Computed values

r2SCAN gives V4Sc2O9 (P-3c1) a magnetization M of 0.00 μB per atom. r2SCAN predicts that isoferroplatinum (Pt3Fe) has a magnetization M of 0.00 μB per atom. Experiment gives Fe0.25Pt0.75 (alloy, Fm-3m) a saturation moment per atom of 0.94 μB (4.2 K, magnetization). r2SCAN predicts that ZnY5S4 (I4/m) has a magnetization M of 0.00 μB per atom. r2SCAN+rVV10 gives ZnCd2Te3 (Imm2) a magnetization M of 0.00 μB per atom.